Calculated properties

Compound; Space group; System; Theory; Remark; Volume [Å³/atom]; measured
ScInGaN3; P3m1; -2.4% biaxial strain in the (10-10) plane; PBE; -; 11.2; -
ThCN; C2/m, No. 12; -; MACE-MPA-0 (machine-learned potential); doubtful; 17.2; -
Mg2Si; Fm-3m; -; LDA; -; 20.8; volume 21.22 Å³/atom (diffraction)
zinc-blende GaAs; F-43m; -; GFN1-xTB (tight binding); -; 24.1; volume 22.59 Å³/atom (diffraction)
LuIn2Bi2As; P-6m2, No. 187; -; PBE+D3(BJ); -; 36.1; -
WMoO4; P-6m2, No. 187; (0001) biaxial strain, ε = -2%; PBE+D3(BJ); -; 11.1; -
K5CuSb2; R-3m, No. 166; (0001) biaxial strain, ε = -2.4%; LDA; -; 31.4; -
PrOCl; P4/nmm, No. 129; (001) biaxial strain, ε = -3%; LDA; -; 16.6; unstrained PrOCl (P4/nmm): volume 18.63 Å³/atom (diffraction)
Fe2Co5Ni; P4/mmm; +1% uniaxial strain along [001]; PET-OMat-S (machine-learned potential); -; 11.1; -
L12 Pt3Zn; Pm-3m, No. 221; ε_[001] = +1%, uniaxial; PBEsol; -; 14.6; unstrained Pt3Zn (Pm-3m): volume 14.75 Å³/atom (diffraction)
In4ISe2S; Cm; -; MACE-MPA-0 (machine-learned potential); -; 32.0; -
CdZnSSe; P3m1, No. 156; (0001) biaxial strain, ε = +0.75%; Stillinger-Weber (force field); -; 24.0; -
Ta; Im-3m, No. 229; -; SCAN; -; 17.6; volume 18.06 Å³/atom (diffraction)
natisite-type Li2TiSiO5; -; (001) biaxial strain, ε = +0.75%; PBEsol; -; 10.1; -
Tb2Cu9Mn3P7; Pm, No. 6; -; PBE; -; 14.2; Tb2Cu9Mn3P7 (P-6): volume 14.40 Å³/atom (173 K, diffraction)
Nb2O5; Cmmm, No. 65; -; PBEsol; -; 13.7; Nb2O5 (C2/c): volume 11.91 Å³/atom (diffraction)
HfZrC2; P4/mmm, No. 123; -; PBE; -; 12.8; -
InGaSeTe; R3m, No. 160; -; r2SCAN+D3(BJ); -; 29.8; -
Mo2N; P-31m; -; PBEsol; -; 11.9; Mo2N (I41/amd): volume 11.76 Å³/atom (diffraction)
BiSb3Te6; R3m, No. 160; ε_[1-100] = -1.2%, uniaxial; PBE+D3(BJ); -; 31.9; -
IrAl5; R-3c, No. 167; (0001) biaxial strain, ε = -1.6%; PBEsol; -; 14.7; -
TaSiC2; P3m1, No. 156; -; PET-OMAD-S (machine-learned potential); -; 12.2; -
TaNbS2Se2; P3m1; -; r2SCAN+D3(BJ); -; 20.9; -
HfTiSn2S8; C2/m, No. 12; -; PET-MAD-S 1.6 (machine-learned potential); -; 22.7; -
MgZnO2; Pmmn; +1.2% uniaxial strain along [001]; rigid-ion Morse (force field); -; 9.3; -
TaNbRu2Co2; Imm2, No. 44; ε_[010] = -1.5%, uniaxial; r²SCAN; -; 13.8; -
Sr2ZrTiO6; P4/mcc, No. 124; (001) biaxial strain, ε = +2%; rigid-ion Morse (force field); -; 13.5; -
KScSn2O6; Amm2, No. 38; -; MACE-MPA-0 (machine-learned potential); -; 13.9; -
GaAlNSb; R3m, No. 160; -; LDA; -; 17.8; -
SnGe9; R3m; -3.6% uniaxial strain along [1-100]; SevenNet-0 (machine-learned potential); -; 24.8; -
GaAlSb2; Cm, No. 8; -; LDA; -; 28.3; -
Ca3Hf3Al2C2; P-4m2, No. 115; -; PBE; -; 20.6; -